Computed values

TlGaTe2 (I4/mcm)
functional: PET-OMat-S (machine-learned potential)
average volume per atom: 32.5 Å³ per atom
expt.: volume 30.48 Å³/atom (diffraction)

hcp Pd (#194)
functional: DFT (PBEsol)
average volume per atom: 14.7 Å³ per atom
expt.: Pd (Fm-3m): volume 14.75 Å³/atom (diffraction)

MoHfN₂ (#187)
functional: DFT (PBEsol)
average volume per atom: 10.7 Å³ per atom

GeTiO3 (R-3)
functional: DFT (PBEsol)
average volume per atom: 14.0 Å³ per atom

PdCo₃Si₄ (#146)
functional: GFN1-xTB (tight binding)
average volume per atom: 12.3 Å³ per atom

ordered GaSe₀.₅S₀.₅ (#156)
functional: PET-MAD-S 1.6+D3(BJ) (machine-learned potential)
average volume per atom: 22.8 Å³ per atom

PtSnS₂Se₂ (#12)
functional: vdW-DF2
average volume per atom: 25.4 Å³ per atom

WC-type ZrTe
functional: PET-MAD-S 1.6 (machine-learned potential)
average volume per atom: 24.4 Å³ per atom
expt.: volume 23.68 Å³/atom (diffraction)